With PBE, we obtain for Fe2AlB2 MAB phase a N(E) within ~0.4 eV of EF of 0.423 states/eV per atom, a spin polarization near EF of -3.27 % and a highest spin moment of any atom of 1.352 μB. Measurements on it find an ordered moment of 1.19 μB (powder, for Fe, 2 K, saturation magnetization per Fe atom).
With r²SCAN, we obtain for 4Hb-TaSe2 (P63/mmc) (remark: doubtful) a N(E) within ~0.4 eV of EF of 0.509 states/eV per atom.